Within r²SCAN, monoclinic CaV₂O₆ (C2/m, no. 12) is found to have a V/N of 14.2 Å3/atom.
Within r²SCAN, hexagonal Co₂Si (P6̄2m, no. 189) is found to have a V/N of 11.1 Å3/atom. Experimentally, Co2Si (Pnma) has a volume of 10.89 Å³/atom (diffraction).